Simulation summary

Within SOGGA, TiPtRu2 (P4/mmm) is found to have an E_f of -0.47 eV atom⁻¹.
RbLi5O6 (Imm2) was studied in MACE-MPA-0 (machine-learned potential), where its E_f equals -1.34 eV atom⁻¹.
Within OFR2, Sr2CaAl (P4/mmm) is found to have an E_f of -0.08 eV atom⁻¹.
Within optB88-vdW, LaYIn2S6 (Pmn21) (remark: doubtful: it includes the strain energy of another functional's geometry) is found to have an E_f of -1.52 eV atom⁻¹.
PbSn4S5 (R-3m) was studied in PBEsol, where its E_f equals -0.49 eV atom⁻¹.
Within SevenNet-l3i5 (machine-learned potential), CsLiTeO4 (F-43m) is found to have an E_f of -1.43 eV atom⁻¹.
Within r²SCAN, MgTlBiCl6 (P312) is found to have an E_f of -1.51 eV atom⁻¹.
MgYLa2O (P4/mmm) was studied in vdW-DF-cx, where its E_f equals -1.28 eV atom⁻¹.
Within SOGGA, HfNi (P4/nmm) is found to have an E_f of -0.29 eV atom⁻¹. When HfNi (Cmcm) is measured, the formation enthalpy is -96.6 kJ/mol, or -0.5006 eV/atom (298 K, direct synthesis calorimetry).
Ta2FeCoNi4 (Cmmm) was studied in rMS-RPBEl (remark: doubtful: it includes the strain energy of another functional's geometry), where its E_f equals -0.26 eV atom⁻¹.
Sr2CaLaIr (P4/mmm) was studied in r²SCAN, where its E_f equals -0.25 eV atom⁻¹.
Na2HfI6 (R-3) was studied in r²SCAN (remark: doubtful: it includes the strain energy of another functional's geometry), where its E_f equals -1.41 eV atom⁻¹.